## GeBi2Se2Te2 (space group No. 119)
DFT (r2SCAN) results
volumetric mass density: 7.125 g/cm³
mean NN distance: 2.921 Å
lattice parameter a: 6.050 Å
length of lattice vector c: 11.51 Å
avg. NN distance at the Bi site (6 neighbors): 3.034 Å

## LaSc4InN6 (space group C2/m)
DFT (r2SCAN) results
volumetric mass density: 5.548 g/cm³
mean NN distance: 2.213 Å
lattice parameter a: 5.682 Å
unit-cell parameter b: 10.16 Å
length of lattice vector c: 5.664 Å
β (conventional cell): 108.6 °

## PbSrSn2O6 (space group P4/mmm)
DFT (r2SCAN) results
volumetric mass density: 7.714 g/cm³
mean NN distance: 2.203 Å
lattice parameter a: 4.074 Å
length of lattice vector c: 8.149 Å
avg. NN distance at the Sn site (6 neighbors): 2.037 Å

## Hg2Cd4Se3Te3 (space group No. 156)
DFT (PBEsol) results
volumetric mass density: 6.488 g/cm³
mean NN distance: 2.698 Å
lattice parameter a: 4.459 Å
length of lattice vector c: 21.86 Å
avg. NN distance at the Cd site (4 neighbors): 2.720 Å

## PbZnS2 (space group No. 187)
rev-vdW-DF2 results
volumetric mass density: 5.047 g/cm³
mean NN distance: 2.475 Å
lattice parameter a: 3.880 Å
avg. NN distance at the S site (3 neighbors): 2.475 Å

## cubic rubidium manganese fluoride, +2.4% isotropic strain within the (001) plane
DFT (r2SCAN) results
volumetric mass density: 4.211 g/cm³
mean NN distance: 2.297 Å
minimum first-shell coordination distance d_min of Rb: 3.000 Å
longest Rb–neighbour distance in the first coordination sphere: 3.060 Å
out-of-plane strain ε⊥ for the (001) orientation: -1.598 %
lab value: unstrained RbMnF3 (perovskite, Pm-3m): density 4.32 g/cm³

## TlAlH4 (space group No. 123)
DFT (PBE) results
volumetric mass density: 5.267 g/cm³
mean NN distance: 1.912 Å
lattice parameter a: 3.512 Å
length of lattice vector c: 6.017 Å
minimum nearest-neighbour distance for Tl: 2.797 Å

## B2 ZrRu
DFT (PBE) results
volumetric mass density: 9.135 g/cm³
mean NN distance: 2.832 Å
lattice parameter a: 3.270 Å
avg. NN distance at the Zr site (8 neighbors): 2.832 Å
lab value: a = 3.25 Å (diffraction)

## ReSSe (space group R3m)
PBE+D3(BJ) results
volumetric mass density: 9.204 g/cm³
mean NN distance: 2.437 Å
lattice parameter a: 3.133 Å
length of lattice vector c: 18.92 Å
avg. NN distance at the Re site (6 neighbors): 2.474 Å

## GaB2As3 (space group P3m1)
DFT (r2SCAN) results
volumetric mass density: 5.283 g/cm³
mean NN distance: 2.129 Å
lattice parameter a: 3.584 Å
length of lattice vector c: 8.930 Å
avg. NN distance at the Ga site (4 neighbors): 2.344 Å

## Pb2CeWS6 (space group No. 123)
DFT (PBEsol) results
volumetric mass density: 6.177 g/cm³
mean NN distance: 2.560 Å
lattice parameter a: 5.018 Å
length of lattice vector c: 9.938 Å
avg. NN distance at the Pb site (12 neighbors): 3.541 Å

## Ge2ScGaTe5 (space group No. 156)
rVV10 results
volumetric mass density: 5.606 g/cm³
mean NN distance: 2.864 Å
lattice parameter a: 4.166 Å
length of lattice vector c: 17.70 Å
avg. NN distance at the Sc site (6 neighbors): 2.950 Å

## cubic antiperovskite Cu3PdN, +3% isotropic strain within the (110) plane
DFT (PBE) results
volumetric mass density: 8.507 g/cm³
mean NN distance: 2.104 Å
minimum first-shell coordination distance d_min of N: 1.948 Å
longest N–neighbour distance in the first coordination sphere: 2.003 Å
out-of-plane strain ε⊥ for the (110) orientation: -2.736 %

## La2AuZn (space group P4/mmm)
DFT (PBE) results
volumetric mass density: 8.340 g/cm³
mean NN distance: 3.268 Å
lattice parameter a: 3.794 Å
length of lattice vector c: 7.471 Å
avg. NN distance at the Au site (8 neighbors): 3.270 Å

## MgCdHg3Se5 (space group Imm2)
DFT (PBEsol) results
volumetric mass density: 6.689 g/cm³
mean NN distance: 2.624 Å
lattice parameter a: 4.321 Å
unit-cell parameter b: 4.321 Å
length of lattice vector c: 30.14 Å
avg. NN distance at the Se site (4 neighbors): 2.634 Å

## ZrMoN2 (space group R-3m)
DFT (PBEsol) results
volumetric mass density: 8.318 g/cm³
mean NN distance: 2.200 Å
lattice parameter a: 3.161 Å
length of lattice vector c: 14.90 Å
avg. NN distance at the Mo site (6 neighbors): 2.194 Å

## Mn3SO6 (space group No. 146)
DFT (PBEsol) results
volumetric mass density: 4.925 g/cm³
mean NN distance: 1.804 Å
lattice parameter a: 5.101 Å
length of lattice vector c: 13.15 Å
avg. NN distance at the S site (6 neighbors): 1.711 Å

## ordered Ba0.5Ca0.5CuO2 (space group No. 38)
DFT (PBE) results
volumetric mass density: 5.001 g/cm³
mean NN distance: 2.058 Å
lattice parameter a: 4.021 Å
unit-cell parameter b: 3.738 Å
length of lattice vector c: 16.28 Å
avg. NN distance at the Ca site (7 neighbors): 2.648 Å

## Li8ZrO6 (space group No. 148)
DFT (PBEsol) results
volumetric mass density: 3.040 g/cm³
mean NN distance: 1.929 Å
lattice parameter a: 5.458 Å
length of lattice vector c: 15.42 Å
avg. NN distance at the Zr site (6 neighbors): 2.114 Å
lab value: density 2.99 g/cm³

## PdCo3 (space group Pm-3m)
DFT (PBEsol) results
remark: doubtful
volumetric mass density: 10.16 g/cm³

## L12 PdCu3 (space group Pm-3m), +2% biaxial strain in the (001) plane
DFT (PBEsol) results
volumetric mass density: 9.991 g/cm³
mean NN distance: 2.574 Å
minimum first-shell coordination distance d_min of Pd: 2.574 Å
longest Pd–neighbour distance in the first coordination sphere: 2.637 Å
out-of-plane strain ε⊥ for the (001) orientation: -2.888 %

## Fe2Co3Pt3 (space group No. 115)
DFT (PBEsol) results
volumetric mass density: 14.34 g/cm³
mean NN distance: 2.574 Å
lattice parameter a: 3.700 Å
length of lattice vector c: 7.389 Å
avg. NN distance at the Pt site (12 neighbors): 2.627 Å

## Y5GaN6 (space group No. 187)
DFT (PBEsol) results
volumetric mass density: 5.180 g/cm³
mean NN distance: 2.249 Å
lattice parameter a: 3.940 Å
length of lattice vector c: 14.27 Å
avg. NN distance at the Y site (4 neighbors): 2.294 Å

## Mg2HgZnO4 (space group Amm2)
DFT (PBE) results
volumetric mass density: 5.511 g/cm³
mean NN distance: 2.014 Å
lattice parameter a: 3.351 Å
unit-cell parameter b: 7.969 Å
length of lattice vector c: 8.542 Å
avg. NN distance at the Hg site (4 neighbors): 2.265 Å

## vanadium dioxyfluoride (space group No. 123)
DFT (r2SCAN) results
volumetric mass density: 3.386 g/cm³
mean NN distance: 1.833 Å
lattice parameter a: 3.604 Å
length of lattice vector c: 3.849 Å
avg. NN distance at the V site (6 neighbors): 1.843 Å

## ordered CdSe0.5Te0.5 (space group No. 166)
DFT (PBE) results
volumetric mass density: 6.900 g/cm³
mean NN distance: 2.928 Å
lattice parameter a: 4.161 Å
length of lattice vector c: 20.77 Å
avg. NN distance at the Cd site (6 neighbors): 2.963 Å

## MoReS4 (space group No. 187)
rev-vdW-DF2 results
volumetric mass density: 6.426 g/cm³
mean NN distance: 2.408 Å
lattice parameter a: 3.176 Å
length of lattice vector c: 12.14 Å
avg. NN distance at the S site (3 neighbors): 2.408 Å

## HfTa2N3 (space group No. 164)
DFT (PBEsol) results
volumetric mass density: 14.95 g/cm³
mean NN distance: 2.201 Å
lattice parameter a: 3.118 Å
length of lattice vector c: 7.681 Å
avg. NN distance at the Ta site (6 neighbors): 2.197 Å

## calcium chloride (space group No. 225), +3% isotropic strain within the (001) plane
DFT (PBEsol) results
volumetric mass density: 2.414 g/cm³
mean NN distance: 2.917 Å
minimum first-shell coordination distance d_min of Cl: 2.917 Å
longest Cl–neighbour distance in the first coordination sphere: 2.917 Å
out-of-plane strain ε⊥ for the (001) orientation: -0.978 %
lab value: unstrained CaCl2 (Pnnm): density 2.154 g/cm³

## cobalt monosilicide (space group No. 194), input structure: wurtzite (B4)
DFT (PBEsol) results
volumetric mass density: 5.018 g/cm³
mean NN distance: 2.220 Å
lattice parameter a: 3.870 Å
length of lattice vector c: 4.439 Å
minimum nearest-neighbour distance for Co: 2.220 Å
lab value: CoSi (cubic, P213): density 6.65 g/cm³

## Ga2PSb (space group R3m)
DFT (PBEsol) results
volumetric mass density: 5.014 g/cm³
mean NN distance: 2.431 Å
lattice parameter a: 4.084 Å
length of lattice vector c: 20.10 Å
avg. NN distance at the Ga site (4 neighbors): 2.508 Å

## tetragonal strontium hafnate (space group No. 140)
DFT (r2SCAN) results
volumetric mass density: 7.678 g/cm³
mean NN distance: 2.178 Å
lattice parameter a: 5.733 Å
length of lattice vector c: 8.267 Å
avg. NN distance at the Hf site (6 neighbors): 2.068 Å
lab value: SrHfO3 (orthorhombic perovskite, Pnma): density 7.6 g/cm³